DFT results

| Formula | Symmetry | Case | experiment | Functional | Remark | Result |
|---|---|---|---|---|---|---|
| Al<sub>2</sub>LuLaO<sub>6</sub> | #121 | +1.2% uniaxial strain along [001] | - | PET-OMAD-S (machine-learned potential) | - | E<sub>strain</sub> 1.138 meV atom⁻¹; σ (uniaxial, tension positive) 2.967 GPa |
| GeSi<sub>3</sub>O<sub>8</sub> | #12 | +1.5% biaxial strain in the (010) plane | - | PET-MAD-S 1.6 (machine-learned potential) | - | atomic volume 8.3 Å³ per atom |
| PtPdSe<sub>2</sub> | #164 | - | - | GGA-PBE | - | N(E) within ~0.2 eV of E<sub>F</sub> 0.506 states/eV per atom; Fermi velocity averaged over the Fermi surface 4.307 10⁵ m/s |
| ZrCo6Ge4Si2 | P-6m2 | - | - | LDA (VWN) | - | N(E) within ~0.4 eV of E<sub>F</sub> 0.706 states/eV per atom |
| α-SnO | P4/nmm | - | - | AM05+SOC | - | N(E) within ~0.2 eV of E<sub>F</sub> 0.036 states/eV per atom |
| CaMnCo10 | P6/mmm | - | - | PET-OMat-S (machine-learned potential) | - | heat of formation 0.18 eV/atom |
| GeS | - | sheet | - | GGA-PBE | - | lowest zone-center optical phonon frequency (negative if imaginary) 86.22 cm⁻¹ |
| pyrochroite H2MnO2 | P-3m1, #164 | - | ordered moment = 4.95 μB (powder, for Mn, low-temperature magnetic structure determination) | revTPSS | not the ground state | hole effective mass (harmonic mean over directions) 1.168 m_0; maximum local spin moment 4.484 μB |
| alpha-AuO<sub>2</sub>F<sub>6</sub> | - | at 8 GPa | - | r²SCAN+D3(BJ) | doubtful: the average over energy may be far from the value at the Fermi level itself, and can even change the other way | N(E) within ~0.2 eV of E<sub>F</sub> 0.639 states/eV per atom |
| Cu<sub>3</sub>Co<sub>3</sub>VNb | #115 | - | - | SevenNet-l3i5 (machine-learned potential) | - | G<sub>Hill</sub> 55.11 GPa; VRH Young's modulus 152.4 GPa; C<sub>11</sub> 298.3 GPa; C<sub>12</sub> 217.5 GPa; C<sub>13</sub> 172.7 GPa; C<sub>33</sub> 251.1 GPa |
| SrPbZrNbO6 | P4mm | at 5 GPa | - | r²SCAN | - | atomic volume 13.5 Å³ per atom |
| AlIrCoTi | #47 | +2% biaxial strain in the (010) plane | - | GGA-PBE | - | atomic volume 13.9 Å³ per atom |